Crystal & Symmetry & System & Functional & Result & measured \\
\hline
Al$_{4}$CoLu$_{2}$Si$_{2}$ & #139 & (001)-oriented surface & RPBE & adsorption energy of atomic hydrogen at the GGA-RPBE level -0.06 eV & - \\
Gd$_{2}$I$_{2}$Sn & #164 & - & r²SCAN+rVV10 & largest local moment 7.10 μ_B; magnetisation μ$_{0M}$ 0.00 T; energy gain of the FM state over the most stable alternative spin configuration -16 meV per magnetic atom & - \\
GeLi$_{2}$MgTe$_{4}$ & #82 & - & HSE06+D3 & computed bandgap 1.83 eV & - \\
Be$_{2}$MgSe$_{3}$ & #36 & - & DFT (r2SCAN) & total magnetic moment per atom 0.00 Bohr magnetons per atom & - \\
tetraindium triselenide (In$_{4}$Se$_{3}$) & #58 & - & HSEsol & computed direct band gap 0.66 eV; computed band gap including spin-orbit coupling 0.63 eV; crystal density 6.06 g/cm3; signed distance to the hull of all other phases (positive above) 26 meV/atom & band gap 0.65 eV, band gap 0.62 eV (optical measurement) \\
tetradecafluoropentacene (C$_{22}$F$_{14}$) & #12 & - & r²SCAN+rVV10 & total magnetic moment per atom 0.00 Bohr magnetons per atom & - \\
AlSiTe & #166 & - & hybrid DFT (HSE06) & computed direct band gap 1.99 eV & - \\
tetraboron carbide (B$_{4}$C) & #8 & element: B, hole: whole & r²SCAN, with a whole hole & first-inflection energy of the boron K absorption edge with a full 1s core hole 190.2 eV; position of the first B K-edge XANES peak (full core hole) 190.8 eV; cross-section σ at the first boron K-edge NEXAFS peak with a full 1s hole 3.782 Mb; energy of the strongest B K-edge peak (full core hole) 190.8 eV & - \\
AuCu$_{6}$Ge & #187 & - & r²SCAN+rVV10 & B$_{0}$ 160 GPa & - \\
Hf$_{4}$N$_{2}$Zn & #166 & - & r²SCAN+rVV10 & shear modulus of elasticity 107 GPa; elastic modulus 267 GPa & - \\
CdZnS2 & P-4m2 & Tl on Cd's site & the study of a defect (r²SCAN, against HSE06's band edges, with one trapped carrier's self-interaction removed) & defect formation energy for a midgap Fermi level, minimized over the allowed atomic chemical potentials 0.32 eV & - \\
Y3ZnGa2 & Cmcm & - & DFT (r2SCAN) & surface energy γ of the lowest-energy face in its most stable termination 0.87 J m-2; work function of the most stable termination of the lowest-energy surface 2.96 eV & - \\
Li3Ca2SbO6 & Fddd & - & hybrid DFT (HSE06) & E$_{form}$ -2.24 eV per atom & - \\
RaNb2O6 & P21/c & - & DFT (r2SCAN) & shear modulus of elasticity 49 GPa; elastic modulus 128 GPa & - \\
HfS$_{4}$Sr$_{2}$ & #55 & - & HSEsol, of the electrons alone, at long wavelengths & real part of the refractive index 2.310; optical birefringence 0.175 & - \\
AlSc$_{2}$Te & #63 & point defect Vac$_\text{Al}$ (q = 0), aluminum-rich environment & DFT (r2SCAN) & ΔE$_{f}$ 2.33 eV & - \\